TaCl5 (C2/m) by BEEF-vdW => formation energy -1.50 eV/atom [measured: formation enthalpy -206 kcal/mol, or -1.489 eV/atom]
chalcopyrite silver gallium sulfide by vdW-DF3-opt2 => longitudinal speed of sound 4.41 km/s, transverse speed of sound 1.99 km/s, Debye temperature 237 K [measured: Debye temperature 255 K (T → 0 K)]
Cr1 Ge2 Li1 O6 (P21/c, #14) by SCAN => volume 10.8 Å³/atom [measured: volume 10.79 Å³/atom (295 K, diffraction)]
Ag1 Te2 Tl1 (I-4m2, #119) by LAK => formation energy -0.04 eV/atom [measured: formation enthalpy -62.1 kJ/mol (298 K, EMF)]
indium hydroxide (R-3, #148) by r²SCAN => formation energy -1.38 eV/atom [measured: In(OH)3 (Im-3): formation enthalpy -895 kJ/mol (298 K)]
Nb2AlC MAX phase (P63/mmc, #194) by optB86b-vdW (remark: the same as without the splitting, since it is a metal in optB86b-vdW) => highest phonon at Γ with LO-TO splitting 640 cm⁻¹
B2 cesium iodide, r2SCAN+rVV10 optimized structure by CAM-B3LYP => calculated band gap 7.74 eV [measured: band gap 6.3 eV (B2 (CsCl-type))]
TiRh (P4/mmm) by optB86b-vdW => formation energy -0.75 eV/atom [measured: TiRh (phase not stated): formation enthalpy -0.741 eV/atom (calorimetry at 1400 K, high-temperature mixing calorimetry)]
Pb7Bi4Se13 (C2/m) by HSE => lattice constant a 14.176 Å, lattice constant b 4.246 Å, lattice constant c 23.892 Å, cell angle β 96.73 degrees [measured: a = 13.991, b = 4.262, c = 23.432 Å (300 K, on the paper's own axes)]
thenardite (Na2SO4) (Fddd) by PBE0 (remark: of the electrons alone, at long wavelengths) => refractive index 1.46, birefringence 0.0147 [measured: refractive index 1.48 (at 589 nm, single value), size of the birefringence 0.013 (thenardite)]
CeMoO4Cl (Pc) by r2SCAN+D4 => calculated least direct gap 0.61 eV
CuMnO2 (C2/m) by BLYP => bulk modulus 84 GPa [measured: bulk modulus 116 GPa (monoclinic distorted delafossite, powder, synchrotron XRD in diamond anvil cell)]